DFT results

compound & space group & case & functional & remark & result & experimental value \\
\hline
PbSnO3 & I4/mcm & +1.5% biaxial strain in the (001) plane, other dimensions held & HSE06 & - & calculated E_gap 2.79 eV & unstrained PbSnO3 (Fd-3m): band gap = 2.8 eV (powder, UV-vis diffuse reflectance) \\
tetragonal Cu₂BiMnSe₄ & I-42m & - & PBEsol & - & magnetic moment 0.50 μB per atom & - \\
Pd3Co2 & Cmmm & - & r2SCAN & - & calculated E_gap 0.00 eV & - \\
monoclinic BaAgBiS₃ & P2₁/m & - & MACE-MPA-0 (machine-learned potential) & - & E_form -0.89 eV/atom & - \\
rhombohedral Cs₃K₂AuP₂ & R-3m & - & r2SCAN & - & calculated Eg^dir 1.563 eV & - \\
monoclinic ZrSeTe & C2/m & - & r2SCAN+D3(BJ) & - & atomic volume 28.5 A^3/atom & - \\
MnNiSn4 & P4/mmm & - & BEEF-vdW & not the ground state & magnetic moment 0.57 μB per atom & - \\
orthorhombic ordered In₀.₇₅Al₀.₁₂₅Ga₀.₁₂₅Sb & Amm2 & - & PBEsol & - & atomic volume 33.1 A^3/atom & - \\
tetragonal LiAlSnSe₄ & I-4 & - & PBEsol & - & atomic volume 25.8 A^3/atom & - \\
InAlBi2 & Amm2 & - & MACE-MPA-0 (machine-learned potential) & - & S-wave velocity of the polycrystalline material 1.318 km s⁻¹; Debye temperature ΘD from the average sound velocity 133.4 K & - \\
orthorhombic NiZn₂O₄ & Imma & (010) biaxial strain, ε∥ = -2.25%, ε⊥ = 0 & PBEsol+DMFT & - & highest long-lived on-site d-electron moment in the paramagnetic (PM) phase 0.323 Bohr magnetons; max. d-shell μ_inst 1.232 Bohr magnetons; mass enhancement m*/m 1.268 & - \\
Cs2UO4 & I4/mmm & +1.5% biaxial strain in the (001) plane & PET-OMat-S+D3(BJ) (machine-learned potential) & - & elastic strain energy 4.016 meV atom⁻¹; mean in-plane stress σ∥ (positive = tensile) 2.015 GPa & - \\